With HSE06, we obtain for V<sub>5</sub>Ge (vanadium germanide) in Cmmm, orthorhombic an average DOS within approximately ±0.4 eV of the Fermi level of 0.609 states/eV per atom.
With OFR2, we obtain for the Ca-Sc-Ta-Au compound CaScTaAu<sub>2</sub> in I-4m2, tetragonal a formation energy from the elements of -0.19 eV per atom.
Calculations on WS<sub>3</sub> (tungsten sulfide) in P6/mmm, hexagonal with LDA yield an average DOS within approximately ±0.4 eV of the Fermi level of 0.520 states/eV per atom and a max. Γ phonon freq. (computed cell) of 488.3 cm-1.
Calculations on Cs<sub>2</sub>PbF<sub>6</sub> (cesium lead fluoride) in P-3m1, trigonal with PBE0 yield a c<sub>33</sub> of 24.43 GPa, a c<sub>44</sub> of 8.00 GPa, a VRH Poisson's ratio of 0.302, a longitudinal sound velocity v<sub>l</sub> (polycrystalline) of 2.405 km/s, an aggregate shear-wave velocity V<sub>S</sub> of 1.282 km/s and a Debye temperature from elastic constants of 155.0 K.
Calculations on Ag in Fm-3m, cubic (+0.8% uniaxial strain along [111]) with PBEsol yield a calculated band-gap energy of 0.00 eV. Experimentally, unstrained Ag (Fm-3m) has a band gap of 0 eV (a metal, no gap).
Calculations on MgCu2SiSe4 in Pmn21 (-2.4% uniaxial strain along [010]) with PBEsol yield a calculated E<sub>g</sub> (direct) of 0.901 eV.
Calculations on WInO<sub>4</sub> (tungsten indium oxide) in Cmmm, orthorhombic (+3% biaxial strain in the (001) plane, other dimensions held) with MS-PBEl yield a calculated band-gap energy of 0.00 eV.
With PBEsol, we obtain for Ta3Au2 in I4/mmm a volume per atom of 17.2 Å^3/atom.
With LDA, we obtain for the Pd-Pt-Al compound Pd<sub>2</sub>PtAl in P4/mmm, tetragonal a bulk modulus B of 227 GPa.
With PBEsol, we obtain for MgHgSn<sub>2</sub>As<sub>4</sub> (magnesium mercury tin arsenide) in I-4, tetragonal an isotropic shear modulus μ (Hill approximation) of 21.97 GPa, an E<sub>Hill</sub> of 57.89 GPa, a c<sub>11</sub> of 71.63 GPa, a c<sub>12</sub> of 44.21 GPa, a c<sub>13</sub> of 43.34 GPa and a c<sub>33</sub> of 70.54 GPa.
Calculations on the Ta-Rh-Ni-Li compound TaRhNiLi in I-4m2, tetragonal with HSE06 yield a calculated band-gap energy of 0.00 eV.
Calculations on HfPt<sub>2</sub>Se<sub>5</sub>Te in P3m1, trigonal (-1.6% biaxial strain in the (0001) plane) with rVV10 yield a volume per atom of 24.1 Å^3/atom.
Calculations on CsTlPb2Cl6 in R3 with PBEsol (remark: without LO-TO splitting) yield a maximum zone-center phonon frequency (no LO-TO splitting) of 241 cm-1.
With r2SCAN, we obtain for TiNiSi<sub>4</sub> (titanium nickel silicide) in R-3m, rhombohedral (-1.5% uniaxial strain along [11-20]) a volume per atom of 14.5 Å^3/atom.
With DD-PBE0+SOC, we obtain for CsKRbLaI<sub>6</sub> in R3, rhombohedral a calculated band-gap energy of 5.98 eV.
Calculations on Zr<sub>2</sub>VMo<sub>3</sub>N<sub>6</sub> (zirconium vanadium molybdenum nitride) in P312, trigonal with r2SCAN yield a formation energy from the elements of -0.93 eV per atom.
Calculations on Cu2In2Sn in P-3m1 with HSE06 yield an average DOS within approximately ±0.2 eV of the Fermi level of 0.283 states/eV per atom.
Calculations on Sn3CdSSe3 in R3m (on the lattice of Pb3CdSSe3) with r2SCAN yield a mean NN distance of 2.826 Å and a mean distance d<sub>avg</sub> of the 6 nearest atoms from the Sn site of 3.052 Å.
With HSE06, we obtain for Zn2As2O7 in C2/m (at 15 GPa) (remark: without LO-TO splitting) a maximum zone-center phonon frequency (no LO-TO splitting) of 1092 cm-1.
Calculations on Zn2SSe in P-4m2 (at 3 GPa) with r2SCAN yield a volume per atom of 20.3 Å^3/atom.
With LDA, we obtain for the Nb-Ti-Zn-In compound NbTiZnIn in P4mm, tetragonal an average DOS within approximately ±0.2 eV of the Fermi level of 0.642 states/eV per atom and a Fermi velocity averaged over the Fermi surface of 3.426 10⁵ m/s.
With r2SCAN, we obtain for HfNBr in P4/nmm, tetragonal a volume per atom of 19.9 Å^3/atom. As measured, HfNBr (Pmmn) has a volume of 21.12 Å³/atom (diffraction).
With PBEsol, we obtain for RbBaSb (rubidium barium antimonide) in P6<sub>3</sub>/mmc, hexagonal a bulk modulus B of 24 GPa.
Calculations on NbTa2C3 in C2/m with TM yield an average DOS within approximately ±0.4 eV of the Fermi level of 0.327 states/eV per atom.
With r2SCAN, we obtain for CaRu<sub>2</sub>GeAs in I4mm, tetragonal (+0.5% biaxial strain in the (100) plane) an average DOS within approximately ±0.2 eV of the Fermi level of 0.514 states/eV per atom, an energy relative to the unstrained structure of 0.553 meV/atom and a mean in-plane normal stress in the tension-positive convention of 0.977 GPa.
Calculations on ZrTiGeSi<sub>3</sub> in C2, monoclinic with r2SCAN yield a formation energy from the elements of -0.47 eV per atom.
With PBEsol, we obtain for Ni<sub>2</sub>Ga<sub>2</sub>Ge (nickel gallium germanide) in P-3m1, trigonal (remark: without LO-TO splitting) a maximum zone-center phonon frequency (no LO-TO splitting) of 262 cm-1.
With vdW-DF2, we obtain for the Y-Rh-Ag compound Y<sub>3</sub>Rh<sub>2</sub>Ag in P4/mmm, tetragonal an average DOS within approximately ±0.2 eV of the Fermi level of 0.675 states/eV per atom.
With r2SCAN, we obtain for half-Heusler MgCuSb in F-43m a formation energy from the elements of -0.34 eV per atom.
Calculations on Ta2NbSiC4 in P3m1 with OFR2 yield an average DOS within approximately ±0.2 eV of the Fermi level of 0.471 states/eV per atom.
Calculations on ZnCd3O8 in R-3 with MACE-MPA-0 (machine-learned potential) yield a bulk modulus B of 120 GPa.
Calculations on ZnCdAl<sub>2</sub>Cl<sub>8</sub> (zinc cadmium aluminum chloride) in P1, triclinic with r2SCAN+rVV10 (remark: doubtful) yield a hole effective mass (harmonic mean over directions) of 2.966 m_0.